| crystal | symmetry | case | expt. | theory | remark | result |
|---|---|---|---|---|---|---|
| FeCoB | Ima2 | under biaxial strain of +1.6% in the (001) plane | - | PBEsol | - | electronic DOS in a window of about ±0.2 eV centered on the Fermi energy 0.731 states/eV per atom; electron spin polarization in an energy window around E$_F$ -26.13 %; largest atomic spin magnetic moment 1.990 μB; direction-averaged in-plane stress σ$_{ip}$ (positive for tension) 7.090 GPa |
| hexagonal diamond Si | P63/mmc | - | - | GFN1-xTB (tight binding) | - | min. optical phonon freq. at Γ (imag. as negative) 90.10 1/cm |
| Ta$_2$Hf$_3$ | P3m1 | - | - | RPBE | - | electronic DOS in a window of about ±0.2 eV centered on the Fermi energy 1.313 states/eV per atom |
| HgZn3S3Se | P3m1 | - | - | PBE | - | incompressibility 60 GPa |
| zinc-blende CdTe | F$\bar{4}$3m | under biaxial strain of +3% in the (111) plane | unstrained CdTe (F-43m): highest zone-centre phonon = 141 cm⁻¹ (Raman scattering) | bond-order (force field) | without LO-TO splitting | highest optical phonon frequency at Γ 177 1/cm |
| BiNaO$_3$ | R3c | - | - | PBEsol | - | min. optical phonon freq. at Γ (imag. as negative) 146.9 1/cm |
| AgCoW$_4$ | R$\bar{3}$m | - | - | PET-OMat-S (machine-learned potential) | - | volume 16.4 A^3/atom |
| ordered W$_{0.25}$Mo$_{0.75}$S$_2$ | Imm2 | uniaxial strain ε = -3% along [001] | - | TPSS | - | theoretical bandgap 0.95 eV |
| WNi | P4/mmm | -0.8% biaxial strain in the (001) plane | - | PBEsol | without LO-TO splitting | highest optical phonon frequency at Γ 233 1/cm |
| ordered NbAs$_{0.5}$P$_{0.5}$ | Cm | - | - | PET-OMat-S (machine-learned potential) | without LO-TO splitting | highest optical phonon frequency at Γ 388 1/cm |
| cubic perovskite HgCsF$_3$ | - | under biaxial strain of +1.2% in the (001) plane | - | PBEsol | without LO-TO splitting | highest optical phonon frequency at Γ 378 1/cm |
| AlScO$_3$ perovskite | - | uniaxial strain ε = -3% along [001] | unstrained AlScO3 (Pnma): volume = 9.30 Å³/atom (293 K, diffraction) | rigid-ion Morse (force field) | - | volume 9.4 A^3/atom |
| Ir$_2$RuWO$_8$ | Cmmm | under biaxial strain of -1% in the (100) plane | - | r2SCAN | - | volume 10.8 A^3/atom |
| ordered HgSe$_{0.4}$Te$_{0.6}$ | C2 | under biaxial strain of +3% in the (001) plane | - | PBE | - | total energy per atom referenced to zero strain 8.499 meV per atom; direction-averaged in-plane stress σ$_{ip}$ (positive for tension) 1.328 GPa |
| CrCd$_2$P$_2$O$_9$ | Cc | - | - | r2SCAN | - | net magnetization 0.14 Bohr magnetons per atom |
| GaInCu$_2$O$_4$ | C2/m | uniaxial strain ε = +1% along [001] | - | PBEsol | - | electron band mass 0.46 m_0 |
| LaRbF$_4$ | R$\bar{3}$m | under biaxial strain of +1.6% in the (0001) plane | - | r2SCAN | - | theoretical bandgap 7.42 eV |
| Pt$_7$Si$_4$ | Imm2 | at 8 GPa | - | optB88-vdW | - | volume 14.8 A^3/atom |
| In$_5$GaN$_6$ | P3m1 | under biaxial strain of -1.5% in the (11$\bar{2}$0) plane | - | GFN1-xTB (tight binding) | - | total energy per atom referenced to zero strain 3.196 meV per atom; direction-averaged in-plane stress σ$_{ip}$ (positive for tension) -2.073 GPa |
| PtHfSe$_4$ | C2/m | under biaxial strain of +2% in the (100) plane | - | HSEsol | - | theoretical E$_g$^dir 1.219 eV |
| Ti$_2$SrBaO$_6$ | Fm$\bar{3}$m | - | - | MACE-MPA-0 (machine-learned potential) | without LO-TO splitting | highest optical phonon frequency at Γ 759 1/cm |
| ordered Ge$_{0.3}$Si$_{0.7}$ | R3m | - | - | PET-OMAD-S (machine-learned potential) | - | E$_{form}$ 0.01 eV atom⁻¹ |
| SnFeCu$_2$S$_4$ | Fmm2 | uniaxial strain ε = +1% along [100] | - | PBE0 | - | net magnetization 0.00 Bohr magnetons per atom |
| LiAgBrI | R3m | - | - | PBE+D3(BJ) | - | reciprocal of the direction-averaged inverse hole effective mass 0.854 m_0 |